| formula | symmetry | method | remark | result | expt. |
|---|---|---|---|---|---|
| double perovskite La2MnTiO6 | - | r2SCAN+U | - | density 6.19 g/cm³; energy above competing phases -24 meV/atom | - |
| MgMn2Fe3O8 | Cm | r2SCAN+U | - | theoretical band gap 1.00 eV | - |
| Ra4SrUO8 | C2/m | HSE | - | theoretical least direct gap 3.50 eV | - |
| Na2SeO4 (sodium selenate) | Fddd | r²SCAN | - | density 3.26 g/cm³; energy above competing phases -137 meV/atom; cohesive energy 3.78 eV/atom | density 3213 kg/m³, or 3.213 g/cm³ (290 K) |
| CsZnAsS4 | I-4 | r2SCAN+rVV10 | - | theoretical band gap 2.52 eV | - |
| LiBe4Zn | F-43m | r²SCAN | - | shear modulus 101.6 GPa; Young's modulus 225 GPa | - |
| Fe2MoO4 (molybdenum ferrite) | I41/a | r2SCAN+U | - | net moment 0.86 μB/atom | Fe2MoO4 (inverse spinel, Fd-3m): saturation moment per atom 0.0257 μB (0 K) |
| TlIrS2 | R-3m | r2SCAN+rVV10 | - | volume 20.1 Å³/atom | - |
| Sc3GaC | Pm-3m | r²SCAN | - | volume 17.8 Å³/atom | - |
| KLaTc2O6 | Cmcm | r²SCAN | - | volume 12.4 Å³/atom | - |
| VMoC2 | R-3m | GGA-PBE | - | volume 9.7 Å³/atom | - |
| CaNiO3 | P63/mmc | r²SCAN | - | energy of formation -1.85 eV/atom | - |
| Na6BiSb | R-3m | GGA-PBE | - | net moment 0.00 μB/atom | - |
| Ti3SnV2S4 | P-6m2 | GGA-PBE | - | bulk modulus 130 GPa | - |
| Ba2Cu2Te2Se | R-3m | GGA-PBE | - | volume 30.2 Å³/atom | - |
| Sc2SeS2 | Fddd | r2SCAN+rVV10 | - | volume 22.0 Å³/atom | - |
| LiCaNiF6 | C2/c | r2SCAN+U | the magnetic order is undecided | largest atomic moment 0.91 μB; magnetisation 0.11 T; lead of parallel spins over the best other order 0.0 meV per magnetic atom | - |
| Na2TeO4 (sodium tellurate) | Pbcn | r²SCAN | - | net moment 0.00 μB/atom | - |
| RuIr | P-6m2 | r²SCAN | - | bulk modulus 361 GPa | - |
| Fe2SiO5 | I41/amd | r2SCAN+U | - | largest altermagnetic splitting 0.55 eV; mean altermagnetic splitting 0.096 eV; lead of the best altermagnetic order over the best other 14.6 meV per magnetic atom | - |
| Cs2Pt3S4 | P63/mmc | r2SCAN+rVV10 | - | volume 27.8 Å³/atom | Cs2Pt3S4 (Fmmm): volume 26.22 Å³/atom (diffraction) |
| CsCu3S2 | P-3m1 | r2SCAN+rVV10 | - | energy of formation -0.59 eV/atom | - |
| ilmenite-type MnVO3 | P-1 | r2SCAN+rVV10 | - | density 4.98 g/cm³; energy above competing phases -4 meV/atom; cohesive energy 5.84 eV/atom | - |
| TlLuZnTe3 | Cmcm | r2SCAN+rVV10 | - | energy of formation -0.93 eV/atom | - |